Calculated properties

Within r²SCAN+rVV10, SrEuN in R3m, rhombohedral is found to have an atomic volume of 26.8 Å3/atom. beta-cristobalite SiO2 in I-42d was studied in DFT-PBE, where its atomic volume equals 15.5 Å3/atom. When SiO2 (P3221) is measured, the volume is 12.58 Å³/atom (298 K, diffraction). Ag<sub>2</sub>MoCl<sub>4</sub> in P4/mcc, tetragonal was studied in r²SCAN+U+rVV10, where its atomic volume equals 24.2 Å3/atom. Within DFT-r2SCAN, Mg(BrO3)2 in P21/c is found to have an atomic volume of 16.0 Å3/atom. Within DFT-r2SCAN, Mg2NiSi in P63/mmc is found to have an atomic volume of 16.1 Å3/atom. LaMo2Al4 in I4/mmm was studied in DFT-r2SCAN, where its atomic volume equals 18.1 Å3/atom. Na<sub>4</sub>SiSe<sub>2</sub>S<sub>2</sub> in P2<sub>1</sub>2<sub>1</sub>2, orthorhombic was studied in DFT-PBE, where its atomic volume equals 25.3 Å3/atom. Within DFT-r2SCAN, NiV<sub>2</sub>Br<sub>6</sub> in P-31m, trigonal is found to have an atomic volume of 26.3 Å3/atom. Within r²SCAN+U+rVV10, double perovskite Sr<sub>2</sub>NiReO<sub>6</sub> is found to have an atomic volume of 12.1 Å3/atom. Experimentally, it has a volume of 12.17 Å³/atom (diffraction). Ba2SeS in R-3m was studied in DFT-PBE, where its atomic volume equals 35.0 Å3/atom. KLiMgTe<sub>2</sub> in I-4m2, tetragonal was studied in DFT-r2SCAN, where its atomic volume equals 31.1 Å3/atom. Lu2AgF7 in Cmc21 was studied in DFT-r2SCAN, where its atomic volume equals 14.5 Å3/atom. Within DFT-r2SCAN, Hf2In3C in P63/mmc is found to have an atomic volume of 20.1 Å3/atom. AgBr<sub>2</sub> in P-3m1, trigonal was studied in r²SCAN+rVV10, where its atomic volume equals 25.9 Å3/atom. Gd<sub>2</sub>OsO<sub>7</sub> in Pmma, orthorhombic was studied in DFT-r2SCAN, where its atomic volume equals 16.2 Å3/atom. Within DFT-r2SCAN, Mn<sub>2</sub>SnSe<sub>4</sub> in C2/m, monoclinic is found to have an atomic volume of 24.8 Å3/atom. CsZnGaAs<sub>2</sub> in I-4m2, tetragonal was studied in r²SCAN+rVV10, where its atomic volume equals 25.6 Å3/atom. Cs<sub>3</sub>Cr<sub>2</sub>F<sub>12</sub> in R3m, rhombohedral was studied in r²SCAN+U, where its atomic volume equals 20.2 Å3/atom. Y<sub>3</sub>MnTe<sub>6</sub> in R3, rhombohedral was studied in DFT-PBE, where its atomic volume equals 33.5 Å3/atom. Within DFT-r2SCAN, Cs<sub>2</sub>LiPO<sub>4</sub> in Cmc2<sub>1</sub>, orthorhombic is found to have an atomic volume of 17.7 Å3/atom. Within DFT-r2SCAN, Ca<sub>2</sub>CdAsP in Cmc2<sub>1</sub>, orthorhombic is found to have an atomic volume of 24.7 Å3/atom. Within DFT-r2SCAN, DyAuSi in P6<sub>3</sub>mc, hexagonal is found to have an atomic volume of 20.4 Å3/atom. Li<sub>10</sub>Cu<sub>2</sub>BN<sub>5</sub> in R-3m, rhombohedral was studied in DFT-r2SCAN, where its atomic volume equals 10.0 Å3/atom. Within DFT-r2SCAN, BaCaCoN<sub>2</sub> in C2/m, monoclinic is found to have an atomic volume of 19.1 Å3/atom. LuGeF5 in P21 was studied in DFT-PBE, where its atomic volume equals 15.9 Å3/atom. Within r²SCAN+rVV10, Rb<sub>2</sub>Ag<sub>2</sub>SiTe<sub>4</sub> in P2/c, monoclinic is found to have an atomic volume of 32.6 Å3/atom. Rb<sub>2</sub>CuInCl<sub>6</sub> in Fm-3m, cubic was studied in r²SCAN+rVV10, where its atomic volume equals 25.2 Å3/atom. Within DFT-r2SCAN, Cs<sub>2</sub>RbYF<sub>6</sub> in P2<sub>1</sub>/c, monoclinic is found to have an atomic volume of 22.3 Å3/atom. Measurements on Cs2RbYF6 (Fm-3m) find a volume of 22.29 Å³/atom (diffraction). Nb<sub>2</sub>GaC MAX phase was studied in DFT-r2SCAN, where its atomic volume equals 14.4 Å3/atom. Within DFT-r2SCAN, Cs2HgPdF6 in I4/mmm (no spin) is found to have an atomic volume of 19.4 Å3/atom. ZrTaBN in Cmcm was studied in DFT-PBE, where its atomic volume equals 11.8 Å3/atom. AgMnF3 in Imma was studied in r²SCAN+U, where its atomic volume equals 13.5 Å3/atom.